Simulation summary

When the neutral tellurium vacancy in Br3NbTe in P2/c (40-atom simulation cell) is calculated with LDA, the calculated widest gap near the Fermi level is 0.488 eV and the calculated gap between filled and empty levels is 0.488 eV.
We ran r²SCAN on magnesium substituting for gold (next to 2 S) in Au2BaS3SeSi in P1 (25% Mg substitution) and found that its calculated widest gap near the Fermi level is 1.043 eV and its calculated gap between filled and empty levels is 0.000 eV.
We ran optB86b-vdW on germanium substituting for bismuth in Bi6O12Te in R-3 (16.7% Ge substitution) (remark: doubtful) and found that its calculated widest gap near the Fermi level is 0.915 eV.
We ran HSE on ordered Ga0.5Al0.5As0.75Sb0.25 in Cm and found that its calculated widest gap near the Fermi level is 0.813 eV and its calculated gap between filled and empty levels is 0.813 eV.
When As substituting for Se in Cd2SeTe in Pmc21 (1 in 8) is calculated with HSE, the calculated widest gap near the Fermi level is 1.014 eV, the net spin moment of the cell is 1 μB and the largest spin moment on one atom is 0.172 μB.
We ran HSE on gallium substituting for mercury (site 1 of 3) in CrHg5O6 in C2/c (site fraction 1/10) and found that its calculated widest gap near the Fermi level is 1.747 eV and its calculated gap between filled and empty levels is 0.000 eV.
When a neutral O vacancy (next to 1 Ni and 2 Pt) in a sheet of Pt3NiO8 (36-atom cell) is calculated with HSE, the calculated widest gap near the Fermi level is 1.422 eV and the calculated gap between filled and empty levels is 1.422 eV.
We ran HSE on phosphorus substituting for molybdenum in MoO3-II in P2_1/m (25% P substitution) (remark: doubtful) and found that its calculated widest gap near the Fermi level is 2.364 eV. When undoped MoO3 (orthorhombic layered, Pnma) is measured, the band gap is 3.0 eV.